When tetragonal ErRu₂Si₂ [I4/mmm, no. 139] is calculated with r²SCAN, the crystal density is 8.68 g/cm3, the formation energy ΔE_cp relative to the most competing phases is -158 meV/atom and the density of states at the Fermi level is 0.42 per eV per atom. We ran r²SCAN on Pt5Ga3 [Cmmm] and found that its volume per atom is 14.9 A^3/atom. Experiment gives it a volume of 14.74 Å³/atom (diffraction). When a monoclinic LiZn₅Sn₅VN₁₂(031) slab [Pc, no. 7] is calculated with r²SCAN (remark: may be polar), the surface energy γ is 1.49 J/m^2. When AgZnSe2 [P-4m2] is calculated with r²SCAN, the shear modulus μ is 14 GPa and the Young's modulus of elasticity is 38 GPa.